r²SCAN predicts that tetragonal ZrNiAgSi2 (space group I-4m2, tetragonal) has an elastic tensor component C33 of 259.8 GPa, an elastic tensor component C44 of 74.23 GPa, a VRH Poisson's ratio of 0.304, a longitudinal sound velocity vl (polycrystalline) of 6.042 km/s, a polycrystalline transverse sound velocity of 3.206 km/s and a Debye temperature from elastic constants of 430.6 K.
LDA predicts that orthorhombic Mo3Rh4Ir (space group Cmm2, orthorhombic) (remark: doubtful: it includes the strain energy of another functional's geometry) has an E_form of -0.1 eV atom⁻¹.
Stillinger-Weber (force field) predicts that tetragonal Zn3SeTe2 (space group I-4m2, tetragonal) (remark: without LO-TO splitting) has a highest Γ-point phonon frequency of 308 cm^-1.
rSCAN predicts that cubic Se (elemental selenium) (space group Pm-3m, cubic) (external pressure of 1.5 GPa) has a DOS near EF (about ±0.2 eV) of 0.464 states/eV per atom and a Fermi-surface average of vF of 16.76 10⁵ m/s.
MN15-L predicts that Zr3Au5 (space group P4/mmm) has a DOS near EF (about ±0.2 eV) of 0.732 states/eV per atom.
LDA predicts that orthorhombic Mo4Ni (space group Fmmm, orthorhombic) has a DOS near EF (about ±0.2 eV) of 0.728 states/eV per atom.
PBEsol+DMFT gives tetragonal Ni3P2 (space group P-4m2, tetragonal) a largest long-lived d-shell local moment in the paramagnetic state of 0.071 μB, a largest instantaneous d-electron local moment of 1.019 μB and a quasiparticle mass enhancement factor m*/mb of 1.214.
PET-OMAD-S (machine-learned potential) gives tetragonal Ir4Cu3Al (space group I4/mmm, tetragonal) a lowest optical-branch frequency at the BZ center (negative for an imaginary mode) of 84.31 cm^-1.
r²SCAN gives trigonal ordered InP0.5As0.5 (space group P3m1, trigonal) a cell volume per atom of 22 Å³/atom.
LDA predicts that tetragonal Ti4Ru2NiAl9 (space group P4mm, tetragonal) has a DOS near EF (about ±0.4 eV) of 0.709 states/eV per atom.
MACE-MPA-0 (machine-learned potential) predicts that monoclinic Mg2Ni2Si3 (space group C2/m, monoclinic) has an E_form of -0.3 eV atom⁻¹.
GGA-PBEsol gives BaNbAs2 (space group R-3m) an elastic tensor component C13 of 63.07 GPa, an elastic tensor component C33 of 148.3 GPa, an elastic tensor component C44 of 70.29 GPa, a VRH Poisson's ratio of 0.271, a longitudinal sound velocity vl (polycrystalline) of 4.524 km/s and a polycrystalline transverse sound velocity of 2.535 km/s.
GGA-PBEsol predicts that monoclinic Zr3Ti2VNi2 (space group C2, monoclinic) has a DOS near EF (about ±0.2 eV) of 1.265 states/eV per atom.
r2SCAN+D3(BJ) predicts that AuGaSSe (space group P3m1) (remark: without LO-TO splitting) has a highest Γ-point phonon frequency of 304 cm^-1.
G0W0+BSE predicts that monoclinic ordered AlCl0.5Br2.5 (space group Pm, monoclinic) has an Eb (lowest direct exciton) of 1.729 eV, a first bright exciton energy EX of 5.895 eV and a refractive index at 589 nm including excitonic effects of 1.697.
MACE-MPA-0 (machine-learned potential) gives Ca2RuO4 (space group Cmce) (at 8 GPa) a cell volume per atom of 12 Å³/atom. Measurements on Ca2RuO4 (Pbca) at ambient pressure find a volume of 12.69 Å³/atom (diffraction).
r²SCAN predicts that orthorhombic ordered Ta0.5Nb0.5B2 (space group Immm, orthorhombic) has a density ρ of 9.568 g/cm³ and a ⟨dNN⟩ of 2.002 Å.
MACE-MPA-0 (machine-learned potential) predicts that tetragonal Ru6CoSi7 (space group P4/mmm, tetragonal) has a lowest optical-branch frequency at the BZ center (negative for an imaginary mode) of 48.27 cm^-1.
PBEsol+DMFT predicts that orthorhombic CaFeSi2 (space group Cmcm, orthorhombic) (external pressure of 7.5 GPa) has a largest long-lived d-shell local moment in the paramagnetic state of 0.442 μB, a largest instantaneous d-electron local moment of 1.671 μB and a quasiparticle mass enhancement factor m*/mb of 1.417.
TASK predicts that trigonal In2Al6Sb5As3 (space group P3m1, trigonal) (ε_biax = -1% in the (0001) plane) has a strong-absorption edge at α = 10 × 10⁴ cm⁻¹ of 3.081 eV, an optical reflectivity at a wavelength of 589 nm of 27.34 %, a n(589 nm) of 3.190, an extinction coefficient κ (λ = 589 nm) of 0.073, a n(193 nm) of 1.420 and an extinction coefficient κ (λ = 193 nm) of 2.660.
LDA predicts that rhombohedral CaBi2NbO6 (space group R3, rhombohedral) has a DOS near EF (about ±0.2 eV) of 0.224 states/eV per atom.
PBEsol+SOC predicts that cubic Zn7Ni (space group Fm-3m, cubic) has a DOS near EF (about ±0.2 eV) of 0.257 states/eV per atom.
HISS predicts that monoclinic C10H6B2F4N4 (space group C2/m, monoclinic) (remark: doubtful) has a hole effective mass mh* harmonically averaged over directions of 2.241 mₑ.
HSE predicts that TlCdF3 (space group Pm-3m) (remark: doubtful: two programs disagree under PBEsol) has a cell volume per atom of 18 Å³/atom.
GGA-PBEsol predicts that tetragonal Ca2MgPd4Ga3 (space group P-4m2, tetragonal) has a bulk modulus B0 of 91 GPa.
r²SCAN predicts that tetragonal MgHgSn2As4 (space group I-4, tetragonal) (remark: doubtful: the gap is so narrow that the bands may be crossed or inverted) has a computed bandgap of 0.1 eV.
LDA predicts that orthorhombic Ba5Se2S2Te (space group Immm, orthorhombic) (remark: doubtful: it includes the strain energy of another functional's geometry) has an E_form of -2.2 eV atom⁻¹.
r²SCAN gives tetragonal Pd6SbTe2 (space group I4mm, tetragonal) (+1% biaxial strain in (001), no Poisson relaxation) a ⟨dNN⟩ of 2.710 Å, a minimum first-shell coordination distance d_min of Sb of 2.805 Å and a distance from antimony to the furthest atom in its first coordination sphere of 2.946 Å.
GGA-PBEsol predicts that YRuIr (space group Imma) (-3.6% biaxial strain in the (001) plane) (remark: doubtful: the average over energy may be far from the value at the Fermi level itself, and can even change the other way) has a DOS near EF (about ±0.2 eV) of 0.915 states/eV per atom.
SevenNet-l3i5 (machine-learned potential) predicts that high-pressure clinoenstatite (magnesium metasilicate) has an E_form of -2.8 eV atom⁻¹. Measurements on MgSiO3 (enstatite (orthorhombic), Pbca) find a formation enthalpy of -1545.6 kJ/mol (298.15 K).
GGA-PBEsol gives tetragonal Mg3Cu4Ga (space group I4/mmm, tetragonal) a DOS near EF (about ±0.2 eV) of 0.222 states/eV per atom.
GGA-PBEsol predicts that hexagonal VTi2C2 (space group P63/mmc, hexagonal) has a cell volume per atom of 11 Å³/atom.